Computed values

| Compound | Space group | System | Theory | Remark | Mean atomic volume [Å³ per atom] | experiment |
|---|---|---|---|---|---|---|
| AlCr | No. 221 | - | OFR2 | not the ground state | 13.6 | - |
| In5Te6 | C2/m | - | r²SCAN-L | - | 31.4 | - |
| scheelite-type ScVO4 | I41/a | +0.5% biaxial strain in the (001) plane | HSE06 hybrid DFT | - | 10.5 | unstrained ScVO4 (I41/amd): volume = 11.72 Å³/atom (diffraction) |
| Ba2La2O5 | P21/c | +1.5% biaxial strain in the (001) plane | DFT (PBEsol) | - | 17.9 | - |
| Fe6CSi2 | P-62m | no spin | r2SCAN meta-GGA | - | 9.7 | - |
| GaBN2 | P-6m2 | - | HSE06+D3 | - | 13.4 | - |
| NbTlNa2O4 | No. 121 | -1% (110) biaxial strain | HSE06 hybrid DFT | - | 16.8 | - |
| TaRuFeTl | F-43m | - | r2SCAN meta-GGA | - | 15.4 | - |